ordered Ge$_{0.5}$Sn$_{2.5}$N$_4$ (space group Pm, no. 6) / PBE0 / theoretical lowest direct band-gap energy E$_{dir}$ 2.009 eV
CuSbBr$_4$ (space group P2/m, no. 10), pressurized to 4 GPa / HSE03 / theoretical lowest direct band-gap energy E$_{dir}$ 1.752 eV
h-boron nitride, ε = +1.6% along [1-100], all other strain components zero / LDA / theoretical lowest direct band-gap energy E$_{dir}$ 3.324 eV [measured: BN (hexagonal (layered), P63/mmc): smallest direct gap 6.42 eV (film, 300 K, photocurrent excitation spectroscopy)]
GaAl$_2$P$_2$N (space group Imm2, no. 44) / PBEsol / theoretical lowest direct band-gap energy E$_{dir}$ 0.767 eV
MgY2Te4 (space group P-6m2), +2% biaxial strain in the (0001) plane / GW (G0W0@PBEsol) / theoretical lowest direct band-gap energy E$_{dir}$ 2.149 eV
ordered Hg$_{0.5}$Zn$_{0.5}$S (space group P3m1, no. 156), -3.6% biaxial strain parallel to (0001), zero out-of-plane strain / HSE06@PBE / theoretical lowest direct band-gap energy E$_{dir}$ 1.536 eV
GeSi3 (space group C2/m) / MS2 / theoretical lowest direct band-gap energy E$_{dir}$ 1.262 eV
ordered Sn$_{0.25}$Si$_{0.75}$O$_2$ (space group Immm, no. 71), (010)-plane biaxial strain: +1.5% / r2SCAN+D3(BJ)-ATM / theoretical lowest direct band-gap energy E$_{dir}$ 4.237 eV
ordered AlTe$_{0.25}$Se$_{0.375}$S$_{0.375}$ (space group P3m1, no. 156) / PBE+D3(BJ) / theoretical lowest direct band-gap energy E$_{dir}$ 1.120 eV
Cd2SeTe (space group R3m) / HSEsol / theoretical lowest direct band-gap energy E$_{dir}$ 0.860 eV
YAlO3 (space group R-3), at 8 GPa / HSE06@PBE / theoretical lowest direct band-gap energy E$_{dir}$ 6.817 eV
PbF2 (space group Fm-3m), -1.5% biaxial strain in the (111) plane / LDA / theoretical lowest direct band-gap energy E$_{dir}$ 4.341 eV [measured: unstrained PbF2 (cubic, Fm-3m): band gap 5.0 eV]
MgSnO$_2$ (space group P4mm, no. 99), pressurized to 6 GPa / PBEsol+D3 / theoretical lowest direct band-gap energy E$_{dir}$ 1.230 eV
CdZn$_2$Se$_3$ (space group P3m1, no. 156) / PBE / theoretical lowest direct band-gap energy E$_{dir}$ 0.711 eV
BaCdPF (space group P4/nmm, no. 129) / HSE06@PBE / theoretical lowest direct band-gap energy E$_{dir}$ 1.869 eV
TiSiO$_4$ (titanium orthosilicate) (space group F-43m, no. 216) / GW (G0W0@PBE) / theoretical lowest direct band-gap energy E$_{dir}$ 7.116 eV
rock-salt caesium chloride / HSE06@PBE / theoretical lowest direct band-gap energy E$_{dir}$ 6.367 eV [measured: CsCl (Pm-3m): band gap 8.3 eV]
Y$_3$TaO$_7$ (space group C222$_1$, no. 20) / PBE / theoretical lowest direct band-gap energy E$_{dir}$ 3.924 eV
BiSbSe$_2$Te, 2D form, under an in-plane biaxial strain of +0.75% / HSE06@PBE / theoretical lowest direct band-gap energy E$_{dir}$ 1.768 eV
ordered AlTe$_{0.25}$Se$_{0.25}$S$_{0.5}$ (space group P3m1, no. 156), pressurized to 3 GPa / HSE06@PBE / theoretical lowest direct band-gap energy E$_{dir}$ 2.014 eV
Zn$_2$HfSnO$_6$ (space group R3, no. 146), (10-10)-plane biaxial strain: -1.6% / HSE06@PBE / theoretical lowest direct band-gap energy E$_{dir}$ 4.367 eV
S (sulphur) (space group P3$_2$21, no. 154) / PBE / theoretical lowest direct band-gap energy E$_{dir}$ 2.615 eV
Li$_2$TaSbO$_6$ (space group R3, no. 146), +2.4% biaxial strain parallel to (11-20), zero out-of-plane strain / PBEsol / theoretical lowest direct band-gap energy E$_{dir}$ 3.213 eV
ordered Al$_{0.25}$In$_{0.25}$Ga$_{0.5}$Sb (space group Pm, no. 6) / rSCAN / theoretical lowest direct band-gap energy E$_{dir}$ 0.279 eV